DFT results

monoclinic ordered Zr0.5Ti0.5O2 (C2/c) by r2SCAN meta-GGA -> crystallographic density Dx 5.29 g/cc, formation energy with respect to competing phases -3 meV per atom, cohesive energy per atom 7.16 eV per atom [experiment: Zr0.5Ti0.5O2 (orthorhombic, Pbcn): density 5.06 g/cm³]
tetragonal SiO2 (I-42d) by r2SCAN meta-GGA -> cell volume per atom 14.9 A^3/atom [experiment: SiO2 (P3221): volume 12.57 Å³/atom (diffraction)]